Simulation summary

compound	space group	system	method	V/N [Å3/atom]	expt.
tetragonal Ru5TaSi4	P4/mmm	-	rMS-RPBEl	13.0	-
rhombohedral InScS2	R-3m	(0001) biaxial strain, ε = -1%	MACE-MPA-0+D3(BJ) (machine-learned potential)	21.4	-
rhombohedral Mn3Nb2Si	R-3m	-	r²SCAN+rVV10	13.5	-
rhombohedral BiLu2SbO6	R3	-	PBEsol	15.3	-
tetragonal In4SrBa3N4	I4mm	-	r²SCAN+SOC	23.2	-
rhombohedral Ru3W4	R3m	-	r2SCAN	15.2	-
monoclinic VMoC	P21/m	-	LDA	11.2	-
LiZn2AlS4	I-42m	-	PET-MAD-S 1.6+D3(BJ) (machine-learned potential)	19.2	-
SiSn	Fmmm	-0.8% biaxial strain in the (010) plane	TM	27.7	-
tetragonal AuPd2Sc	P4/mmm	-	HSE06	16.3	-
monoclinic Zn2NaK3Se4	Cm	-	r2SCAN	28.1	-
cubic Zn3Sc	Pm-3m	-	MACE-MPA-0 (machine-learned potential)	16.8	-
cubic AlCo3	Fm-3m	-	rev-vdW-DF2	11.1	-
rhombohedral NiSrF6	R-3m	(11-20) biaxial strain, ε = -1.5%	PBEsol	11.9	unstrained NiSrF6 (R-3m): volume = 12.02 Å³/atom (diffraction)
monoclinic WCa2Se5	C2	-	PBEsol	28.7	-
ScAl3N4	Amm2	-	PET-MAD-S 1.6 (machine-learned potential)	11.4	-
monoclinic Ga2Ag2STe3	C2	at 3 GPa	PET-MAD-S 1.6 (machine-learned potential)	26.3	-
Sc2CS	R3m	-1% biaxial strain in the (0001) plane	vdW-DF	15.7	-
cubic SrSiO3	Pm-3m	-1.5% [110] uniaxial strain	r2SCAN	9.7	unstrained SrSiO3 (C2/c): volume = 14.87 Å³/atom (293 K, diffraction)
ScPt2Al	P63/mmc	-	TM	16.8	-
rhombohedral ZnYSbO	R-3m	-	rMS-RPBEl	20.2	-
orthorhombic ZrTa3C4	Pmmm	-	PET-MAD-S 1.6 (machine-learned potential)	11.6	-
ScAlN2	C2/m	-	PBEsol	11.5	-
monoclinic Hf2Na2O5	C2/m	+0.75% [100] uniaxial strain	PBEsol	16.6	-